Calculated properties

CdPb4Se5 in I4/mmm, tetragonal, +2% equibiaxial strain in (110), other strain components zero | PBEsol (remark: doubtful: the gap is so narrow that the bands may be inverted) | directional harmonic mean hole mass ⟨1/mh*⟩⁻¹: 0.201 m₀
Cl in Pbca, orthorhombic | r2SCAN+D3(BJ) | theoretical lowest direct bandgap: 2.434 eV
C6H10Cl4N4Sn in P-1 | RS-DDH | theoretical lowest direct bandgap: 3.711 eV
BaIr2Ga5 in Immm, orthorhombic | r2SCAN | ΔEf: -0.57 eV atom⁻¹
Rb2TaNbO6 in Imm2, orthorhombic | PBEsol | effective mass of electrons: 0.48 m₀
Hg5Se3Te2 in Imm2, orthorhombic | Stillinger-Weber (force field) | shear modulus (VRH average): 16.61 GPa | modulus of elasticity (Hill average): 44.62 GPa | νH: 0.343 | speed of sound (longitudinal, polycrystalline): 2.912 km/s | S-wave velocity of the polycrystalline material: 1.423 km/s | elastic Debye temperature θD: 152.7 K
Ta3V4 in I4/mmm, tetragonal | mBEEF | electronic density of states near the Fermi level (within about 0.2 eV): 1.644 states/eV per atom
Hf3ZrPd4Ge4 in Pm, monoclinic, -0.5% equibiaxial strain in (001) | PBEsol | mean atomic volume: 16.4 Å³/atom
Mg2PN3 in Cmc21, +2.4% biaxial strain in the (100) plane | PBEsol (remark: doubtful: two programs disagree under PBEsol) | strain energy per atom: 10.68 meV per atom
LiIn3As2S2 in P-4m2, tetragonal | PBEsol | ΔEf: -0.55 eV atom⁻¹
Au8In3Sn in R3m, rhombohedral | r2SCAN | ρ: 13.65 g cm⁻³ | mean nearest-neighbour (NN) spacing: 2.862 angstrom | cell length a: 5.599 angstrom | unit cell dimension c: 27.41 angstrom | avg. NN distance at the Au site (6 neighbors): 2.799 angstrom
MgB2Se4 in I4/m, tetragonal | PBEsol | theoretical lowest direct bandgap: 1.343 eV
MgZn2SeTe2 in Immm, orthorhombic | WC (remark: doubtful: it includes the strain energy of another functional's geometry) | ΔEf: -0.45 eV atom⁻¹
Ca2PbBr6 in P-31m, trigonal | vdW-DF3-opt2 (remark: without LO-TO splitting) | highest optical phonon frequency at Γ: 206 cm^-1
Sr2V2O7 in C2/m, monoclinic | PET-OMat-S (machine-learned potential) | mean atomic volume: 17.2 Å³/atom; vs experiment: Sr2V2O7 (P41): volume 14.50 Å³/atom (diffraction)
Pb2AlTaO6 in Fm-3m | r2SCAN | effective mass of electrons: 0.28 m₀
Ta4Co7Ag in R-3m, rhombohedral, -2% [1-100] uniaxial strain | PBEsol | electronic density of states near the Fermi level (within about 0.4 eV): 1.354 states/eV per atom | spin polarization near the Fermi level: -2.24 % | highest spin moment of any atom: 0.092 Bohr magnetons | strain energy per atom: 5.220 meV per atom | σ_uniaxial (tensile > 0): -6.721 GPa
CaZr4N5 in I4/m, tetragonal | HSE06 | ΔEf: -1.73 eV atom⁻¹
MgMn4S4Te in I-4m2 | MACE-MPA-0 (machine-learned potential) | ΔEf: -0.63 eV atom⁻¹
BaScGeF in P4/nmm | r2SCAN | second-order elastic constant C33: 47.24 GPa | second-order elastic constant C44: 20.11 GPa | νH: 0.272 | speed of sound (longitudinal, polycrystalline): 4.040 km/s | S-wave velocity of the polycrystalline material: 2.260 km/s | elastic Debye temperature θD: 255.1 K
B2 FeSi, uniaxially strained by -1.5% along [001], zero transverse strain | LDA | electronic density of states near the Fermi level (within about 0.2 eV): 0.373 states/eV per atom | strain energy per atom: 3.784 meV per atom | σ_uniaxial (tensile > 0): -8.002 GPa
Al6N5P in R3, rhombohedral | HSE06 | elastic Debye temperature θD: 840.9 K
In3Al3Se2Te4 in Cm, monoclinic, -0.5% equibiaxial strain in (001) | rev-vdW-DF2 | strain energy per atom: 0.286 meV per atom | avg. in-plane stress (+ = tension): -0.275 GPa
CsRbH2Cl4 in I422, tetragonal, at 1.5 gigapascals | BEEF-vdW | theoretical VBM–CBM gap: 5.79 eV